Simulation summary

crystal  symmetry  case  functional  remark  result  measured
wurtzite InP  P6₃mc, #186  +1.5% [11̄00] uniaxial strain, lateral dimensions fixed  SCAN+rVV10  -  calculated VBM–CBM gap 0.99 eV  InP (P63mc): band gap 1.42 eV (nanostructure, 300 K, photoluminescence)
Mo5PtAl2  P-4m2  -  HSE06  -  calculated VBM–CBM gap 0.00 eV  -
CaMgAg₄Se₈  I4̄, #82  -  PET-OMAD-S (machine-learned potential)  -  highest phonon frequency at q = 0 for the cell used in the calculation 248.1 cm^-1  -
CaZrTiPt₂  I4̄m2, #119  -  r2SCAN  -  cell volume per atom 21.6 A^3/atom  -
Zn₂Ga₂Sn₂Sb₅P  C2, #5  -  HSE06  doubtful  calculated smallest direct gap 0.333 eV  -
TiGeO₄  C2/m, #12  -  HSE06  -  calculated smallest direct gap 4.901 eV  -
Al₄PAs₃  Pm, #6  -  r2SCAN+D3(BJ)  -  calculated VBM–CBM gap 2.04 eV  -
Hf₃Te₅Se  R3, #146  in the unit cell of Ti₃Te₅Se  r2SCAN+rVV10  without LO-TO splitting  top zone-centre optical mode 211 cm^-1  -
SnZnSeTe  Pm, #6  -  HSE06  -  calculated smallest direct gap 0.473 eV  -
HfSi4C5  P3m1  -  SCAN+rVV10  -  calculated smallest direct gap 1.661 eV  -
HfAg₅  P4/mmm, #123  under biaxial strain of +1% in the (001) plane  HSE06  -  frequency of the lowest Γ-point optical mode (negative values denote imaginary frequencies) 51.40 cm^-1  -
SnP  R3m, #160  -  r2SCAN+rVV10  -  D(E) averaged from about 0.4 eV below to about 0.4 eV above E_F 0.071 states/eV per atom  -
CdAlBiSe  R3m, #160  -  LDA  without LO-TO splitting  top zone-centre optical mode 337 cm^-1  -
WAlS₄  Cmmm, #65  -  HSE06  -  calculated VBM–CBM gap 0.00 eV  -
hexagonal Sb₂Te  -  under biaxial strain of +2% in the (0001) plane  rev-vdW-DF2  -  cell volume per atom 32.5 A^3/atom  -
NiAu2In4  R-3m  on the lattice of PdAu2In4  r2SCAN+rVV10  -  D(E) averaged from about 0.2 eV below to about 0.2 eV above E_F 0.405 states/eV per atom  -